Formula; Symmetry; Case; Functional; Remark; Result; lab value
trigonal MgGeZn2O4; P3m1, No. 156; -; GGA-PBE; without LO-TO splitting; highest-frequency Γ mode without LO–TO splitting 538 cm⁻¹; -
trigonal SnSi5C6; P3m1, No. 156; -; LDA; -; atomic volume 11.1 Å³ per atom; -
α-Zn3P2; P42/nmc; +2% biaxial strain in the (001) plane; LDA; -; calculated Eg 0.19 eV; unstrained Zn3P2 (P42/nmc): band gap 1.5 eV (300 K, direct)
orthorhombic Ti2SnCaO6; Amm2, No. 38; -; LDA; -; calculated Eg 1.78 eV; -
hexagonal ordered W0.5Mo0.5Se2; P-6m2, No. 187; -; GW (G0W0@PBE); doubtful; calculated lowest direct bandgap 2.508 eV; W0.5Mo0.5Se2 (alloy, P63/mmc): smallest direct gap 1.56 eV (optical absorption at room temperature)
cubic RhMn; Pm-3m, No. 221; ε_biax = +2% in the (001) plane, all other strains zero; GGA-PBEsol; -; net magnetization 2.04 μB/atom; -
orthorhombic TaTiSiGe; Pmmm, No. 47; ε_biax = -3% in the (010) plane, all other strains zero; GGA-PBE; -; "average distance from each atom to its closest neighbor 2.521 angstrom; shortest Si–neighbor distance in the first coordination shell 2.506 angstrom; distance from silicon to the furthest atom in its first coordination sphere 2.996 angstrom"; -
rhombohedral ordered Ge0.2Si0.8C; R3m, No. 160; external pressure of 3 GPa; LDA; -; atomic volume 10.2 Å³ per atom; -
trigonal TiSSe; P-3m1, No. 164; -; MACE-MPA-0 (machine-learned potential); doubtful: it includes the strain energy of another functional's geometry; formation energy from the elements -1.07 eV atom⁻¹; -
hexagonal ordered W0.5Mo0.5N; P63/mmc, No. 194; (0001) biaxial strain, ε = +0.75%; PET-OMat-S (machine-learned potential); without LO-TO splitting; highest-frequency Γ mode without LO–TO splitting 575 cm⁻¹; -
monoclinic WTiNb2O8; Cm, No. 8; external pressure of 6 GPa; r²SCAN; doubtful: the cells may differ in a second way, such as a distortion that only some of them made, so their differences needn't come from the stated change; "cell parameter a 12.32 angstrom; unit-cell parameter b 3.965 angstrom; lattice parameter c 6.298 angstrom; crystal density 6.168 g/cm^3; average distance from each atom to its closest neighbor 1.904 angstrom; shortest W–neighbor distance in the first coordination shell 1.899 angstrom"; -
trigonal Cr2RbK3O8; P-3m1, No. 164; -; GGA-PBE; doubtful; atomic volume 19.9 Å³ per atom; -
trigonal Sn2Ge5C; P3m1, No. 156; -; MACE-MPA-0 (machine-learned potential); -; lowest optical phonon frequency at Γ (imaginary shown as negative) 36.57 cm⁻¹; -
orthorhombic Sn8AuPd; C222, No. 21; (001) biaxial strain, ε = -1%; GGA-PBE; -; average of the two in-plane principal stresses (tension taken as positive) -0.925 GPa; -
orthorhombic SnCSi2O8; Cmmm, No. 65; -; GGA-PBE; -; lowest optical phonon frequency at Γ (imaginary shown as negative) -531.3 cm⁻¹; -
cubic AlRu; P213, No. 198; -; GGA-PBE; -; "crystal density 7.534 g/cm^3; average distance from each atom to its closest neighbor 2.468 angstrom; cell parameter a 4.833 angstrom; average of the 13 shortest interatomic distances from the Al site 2.773 angstrom"; AlRu (B2, Pm-3m): density 7.95 g/cm³
orthorhombic Nb2TaC3; Immm, No. 71; -; PET-MAD-S 1.6 (machine-learned potential); -; bulk modulus B 230 GPa; -
trigonal InLuN2; P3m1, No. 156; in the ScInN2 lattice; LDA; without LO-TO splitting; highest-frequency Γ mode without LO–TO splitting 606 cm⁻¹; -
trigonal GaIn2PAs2; P3m1, No. 156; -; r²SCAN; -; calculated Eg 0.39 eV; -
cubic TiBaO3; -; -; BLYP; -; atomic volume 13.5 Å³ per atom; volume 13.14 Å³/atom (298 K, diffraction)
Ba2Fe4P3Br3; Amm2; -; PET-OMat-S (machine-learned potential); -; formation energy from the elements -0.64 eV atom⁻¹; -
monoclinic W2InNaO8; P2/c, No. 13; P2/c atomic arrangement with 0% mixed pairs; LDA; -; calculated Eg 3.24 eV; -
tetragonal SnCuO2; P4mm, No. 99; (001) biaxial strain, ε = -0.5%; rev-vdW-DF2; -; atomic volume 16.0 Å³ per atom; -
rhombohedral FeAgC2O6; R-3, No. 148; under uniaxial strain of -1% in the [0001] direction; PET-OMat-S (machine-learned potential); not the ground state; lowest optical phonon frequency at Γ (imaginary shown as negative) 96.78 cm⁻¹; -